CdTe (space group Fm-3m, no. 225), cell parameters taken from MnTe; PET-OMat-S (machine-learned potential); bulk modulus B 112 GPa [experiment: unstrained CdTe (phase not stated): bulk modulus 42.4 GPa (298 K, adiabatic, from measured elastic constants)]
NbTaLiCsO6 (space group R3m, no. 160); MACE-MPA-0 (machine-learned potential); bulk modulus B 88 GPa
zincblende GaSb; LAK; bulk modulus B 41 GPa [experiment: bulk modulus 57 GPa]
CoMnSc (space group Amm2, no. 38); MACE-MPA-0 (machine-learned potential); bulk modulus B 135 GPa
InAgTe2 (space group P4/mmm, no. 123); PET-MAD-S 1.6 (machine-learned potential); bulk modulus B 50 GPa [experiment: InAgTe2 (chalcopyrite, I-42d): bulk modulus 29.6 GPa]
Hg4CdS5 (space group I-4m2, no. 119); Stillinger-Weber (force field); bulk modulus B 67 GPa
AlCu2ScO4 (space group P-3m1, no. 164); SevenNet-l3i5 (machine-learned potential); bulk modulus B 148 GPa
TlCl (space group Fm-3m, no. 225); r2SCAN+rVV10; bulk modulus B 25 GPa [experiment: TlCl (cubic, Pm-3m): bulk modulus 23.6 GPa (single crystal, 293 K, from single-crystal elastic constants)]
HfZrSr2O6 (space group P4mm, no. 99); SevenNet-l3i5 (machine-learned potential); bulk modulus B 145 GPa
Nb4CN3 (space group Pmn2_1, no. 31); PET-MAD-S 1.6 (machine-learned potential); bulk modulus B 267 GPa
rocksalt ScS (space group Fm-3m, no. 225); MACE-MPA-0 (machine-learned potential); bulk modulus B 105 GPa
CdMg3O4 (space group Cm, no. 8); MACE-MPA-0 (machine-learned potential); bulk modulus B 108 GPa